{"formula": "Pb2ZnS3", "sg": "Immm", "xc": "HISS", "theoretical smallest direct gap [eV]": 1.898}
{"formula": "NbFr2SeI5", "sg": "I4mm", "xc": "HSE06", "theoretical smallest direct gap [eV]": 1.604, "hole mass (harmonic mean over directions) [m_e]": 1.010}
{"formula": "1T-SnSe2", "sg": "P-3m1", "case": "at 1 GPa", "xc": "LDA (VWN)", "theoretical smallest direct gap [eV]": 0.829, "observed": "SnSe2 (CdI2 type (C6), P-3m1) at ambient pressure: smallest direct gap 1.62 eV (direct transition, optical absorption)"}
{"formula": "MoZnO4", "sg": "I4_1/a", "xc": "r²SCAN+rVV10", "theoretical smallest direct gap [eV]": 2.175, "observed": "MoZnO4 (P2/c): optical gap 3.17 eV (at an unstated temperature, by optical absorption, on a powder of microcrystals)"}
{"formula": "NbLaBa2O6", "sg": "I4/m", "case": "uniaxial [100] strain of +1.6%, laterally clamped", "xc": "MGGAC", "theoretical smallest direct gap [eV]": 3.833}
{"formula": "AlGaZnS4", "sg": "I-4", "xc": "LDA", "theoretical smallest direct gap [eV]": 2.688}
{"formula": "Ga3AlP2Sb2", "sg": "C2", "case": "biaxially strained by -2% in the (100) plane", "xc": "HSE06", "theoretical smallest direct gap [eV]": 1.979}
{"formula": "In2GaAlS4", "sg": "I-4", "xc": "DD-RSH-CAM+SOC", "theoretical smallest direct gap [eV]": 2.599}